formula; space group; case; theory; remark; result; expt.
chalcopyrite ZnSnSb2; -; Al(Sn) defect, dopant: Al, 12.5%; DFT-LDA; -; "lattice constant a 6.184 Å; lattice constant c 12.47 Å; mean distance from the doped site to its 4 nearest neighbours 2.660 Å; change in volume per atom -1.394 %"; -
In2NP; P3m1; (11-20) surface, 5.7 Å film; GGA-PBEsol; -; surface energy 0.65 J/m2; -
tetragonal KAlTe2; I4/mcm; -; GGA-PBEsol; -; computed smallest direct gap 1.711 eV; -
hexagonal TaWSe4; P-6m2; V(Ta) (q = 0) defect, 24-atom supercell; PBE+D3(BJ); -; "mean outward shift of the defect site's first shell of neighbours 0.006 Å; largest shift of a host atom 0.088 Å"; -
monoclinic Hf2ZrS6; C2/m; two-dimensional (2D) nanosheet, 1 layer thick; GGA-PBE; -; electron affinity 5.35 eV; -
rhombohedral ordered Ta0.5Nb0.5C(11-20); R-3m; d_slab = 6.3 Å; r²SCAN; -; "mean distance to the nearest neighbour 2.111 Å; distance between the film's outermost nuclei 4.713 Å; shortest distance between two atoms 2.066 Å"; -
trigonal WMoSSe3; P3m1; -; rev-vdW-DF2; -; "lattice constant a 3.267 Å; lattice constant c 12.89 Å"; -
LiMg7; P-6m2; Zr substituting for Li, 16.7% Zr; r2SCAN+D3(BJ); doubtful: differences from other cells or methods may come from unequal k-meshes, smearings or other settings; density of states within about 0.4 eV of the Fermi level 0.414 states/eV per atom; -
monoclinic ordered GeS0.5Se0.5; P21/m; two-dimensional (2D) nanosheet, 4L; DFT-LDA; -; ionization energy 4.92 eV; GeS0.5Se0.5 (alloy, Pnma): ionisation energy = 5.6 eV (XPS)
monoclinic As2S3; C2/m; V(As) (q = 0) defect (6-fold site), 30-atom supercell; PBE+D3(BJ); -; "mean outward shift of the defect site's first shell of neighbours 0.004 Å; largest shift of a host atom 0.430 Å"; -
InAlSb2; P-4m2; neutral Al-on-In antisite, 32-atom cell, from the pure elements; MACE-MPA-0 (machine-learned potential); -; defect formation energy -0.04 eV; -
Mg2ZnO3; Immm; -; WC; -; computed smallest direct gap 3.255 eV; -
monoclinic ordered Cd0.8Zn0.2Se; Cm; -; GGA-PBEsol; -; mean electron mass 0.06 m_e; -
lonsdaleite Ge(11-20); -; H-terminated 12.0 Å slab; HSE; -; computed band gap 1.48 eV; -
rhombohedral ordered Si0.5Ge0.5(10-10); R-3m; H-terminated 3.4 Å slab; r²SCAN; doubtful: it includes the strain energy of another functional's geometry; surface energy relative to the bulk and H2 molecules 0.327 J/m²; -
trigonal ordered WS1.5Se0.5; P3m1; P(S) defect (site 3 of 3), 1 of 12 replaced; r²SCAN; doubtful: it includes the strain energy of another functional's geometry; substitution energy 1.74 eV; -
trigonal SnPbGe2(11-20); P3m1; d_slab = 8.9 Å; PBE+D3(BJ); doubtful: it includes the strain energy of another functional's geometry; surface energy 0.60 J/m2; -
trigonal Al3N2P; P3m1; C(N) defect (site 4 of 4), dopant: C, 8.33%; r²SCAN; -; "lattice constant a 3.309 Å; lattice constant c 16.73 Å; mean distance from the doped site to its 4 nearest neighbours 1.962 Å; change in volume per atom -0.074 %"; -
tetragonal CuBiOTe(100); P4/nmm; d_slab = 4.0 Å; GGA-PBEsol; -; surface energy 0.38 J/m2; -
InBN2; P3m1; -; TPSS; -; volume 10.7 Å³/atom; -
triclinic YInAl10N12; P-1; -; PET-OMat-S (machine-learned potential); -; volume 9.4 Å³/atom; -
GaBi; -; thin (110)-oriented layer, slab thickness of about 9 Å; GGA-PBE; -; ionization energy 3.84 eV; -
AlSb; Cmc21; Si substituting for Al, under +1.2% of biaxial strain in the (11-20) plane, 1 in 16; GGA-PBE; -; "computed widest gap near the Fermi level 0.563 eV; computed gap between filled and empty levels 0.000 eV"; undoped AlSb (F-43m): band gap = 1.65 eV (indirect)
wurtzite ZnTe(10-10); -; d_slab = 7.4 Å; PBE+D4; -; electron affinity 3.29 eV; ZnTe (cubic, F-43m): electron affinity = 3.5 eV